Simulation summary

crystal  space group  system  theory  volume [Å³ per atom]  expt.
COSe  R3m  -  vdW-DF2  24.4  -
Nb4Mo2Si3Ge  Amm2  -  r2SCAN  15.5  -
Al1 As2 In3 Sb2  Amm2  -  PBEsol  29.9  -
B20 CrGe  P213  -  SevenNet-l3i5 (machine-learned potential)  13.6  -
As1 B6 N1 P4  P3m1  at 5 GPa  PBEsol  10.7  -
Hf1 O3 Pb1  R3c  -  r2SCAN  14.1  Hf1 O3 Pb1 (Pbam): volume = 14.12 Å³/atom (diffraction)
Mo1 S1 Se3 Te2 W2  P1  ordered, space group Cm, 17% unlike pairs  HSE06+D3  21.6  -
Cu2 Fe2 O5 Se2 Sr3  I4/mmm  -  r2SCAN  15.2  -
Pb2HgSnS4  R-3m  -  LDA  23.0  -
Au1 Cu1 Mg3 Y2  Amm2  -  r2SCAN  23.2  -
Pb2CuFeO3S  P4/nmm  -  MACE-MPA-0 (machine-learned potential)  16.0  -
Sc4AsTe4  I4/m  -  PBEsol  25.7  -
O4 Si1 Ti1  Cmmm  -  AM05  9.2  -
Ge1 Nb6 Sb1  Pm-3  -  OFR2  17.5  -
Au1 Co2 Fe2 Ga2 Ni1  P-4m2  -  SevenNet-l3i5 (machine-learned potential)  12.8  -
Cu3AuSn6  R-3m  -2% uniaxial strain along [0001]  PBEsol  21.0  -
Pt1 Ta1 Te5  Cmcm  +1.5% (010) biaxial strain  rev-vdW-DF2  28.6  -
S2 Sn3 Te1  P-3m1  -  optB86b-vdW  26.7  -
orthorhombic OsB2  Pmmn  -  optPBE-vdW  9.4  volume = 9.14 Å³/atom (diffraction)
Al1 As5 B2 Ga2  R3m  ordered, space group R3m, 40% unlike pairs  PBEsol  19.0  -
C7H6N4S  P-1  at 0.5 GPa  PET-OMat-S+D3(BJ) (machine-learned potential)  10.3  C7H6N4S (P-1) at ambient pressure: volume = 11.13 Å³/atom (100 K, diffraction)
Nb1 Zn6 Zr1  Cmmm  P4/mmm atomic arrangement  MACE-MPA-0 (machine-learned potential)  16.1  -
21H-SiC  -  +2% (0001) biaxial strain  SevenNet-0 (machine-learned potential)  10.8  unstrained SiC (R3m): volume = 10.33 Å³/atom (diffraction)
C18H12AuS12  P-1  -  LDA  11.6  volume = 12.71 Å³/atom (9 K, diffraction)
Li8 O8 Sn1 Zr1  Amm2  -  r2SCAN  10.5  -
In2Al4AsPSb4  Cm  -  PET-OMAD-S (machine-learned potential)  28.1  -
Ta2Ag3  I4/mmm  -  PBEsol  16.8  -
Ta  Fd-3m  -  HSE06  18.4  Ta (P-421m): volume = 18.34 Å³/atom (diffraction)
CdB2O4  I4/m  -1.2% uniaxial strain along [001]  r2SCAN  10.1  -
Ga1 Hf2 Ni4 Zn1  P-3m1  under uniaxial strain of +1.6% in the [1-100] direction  PBEsol  13.9  -
Fe2 Mg1 Mn1 N1  P4/mmm  +2% (001) biaxial strain  PBEsol  11.0  -
C2H8CaN2O4Te2  P21/c  at 8 GPa  rVV10  10.7  -